compound & symmetry & case & functional & remark & result & experiment \\
\hline
PtAg2Cu3 & P4mm & - & EAM (force field) & doubtful: it relaxed to a cell whose proportions differ from the given one's by over 8% & K$_0$ 125 GPa & - \\
monoclinic GaSc$_5$N$_6$ & #12 & - & PET-OMAD-S (machine-learned potential) & - & E$_f$ -1.8 eV atom⁻¹ & - \\
rhombohedral CSi$_3$O$_8$ & #160 & - & PBEsol & doubtful & hole effective mass (harmonic mean over directions) 1.365 mₑ & - \\
trigonal Sc$_2$LuLaO$_6$ & #164 & - & LDA & - & theoretical electronic band gap 3.0 eV & - \\
Mg4MnO5 & I4/mmm & +2% biaxial strain in the (001) plane, other dimensions held & PBEsol & - & theoretical electronic band gap 0.0 eV & - \\
MnZnTiO4 & Imma & - & PBE & - & DOS near E$_F$ (about ±0.4 eV) 0.319 states/eV per atom; spin polarization near E$_F$ 47.55 %; maximum spin magnetic moment on a single atom 3.836 Bohr magnetons & - \\
rhombohedral SiC (silicon carbide) & #166 & +0.8% uniaxial deformation along [11$\bar{2}$0] & MEAM (force field) & - & volume per atom 10 Å³ per atom & unstrained SiC (R3m): volume = 10.36 Å³/atom (diffraction) \\
hexagonal Zn$_2$Ca & #191 & biaxial ε$_∥$ = +2%, (0001) plane & r2SCAN & - & volume per atom 22 Å³ per atom & - \\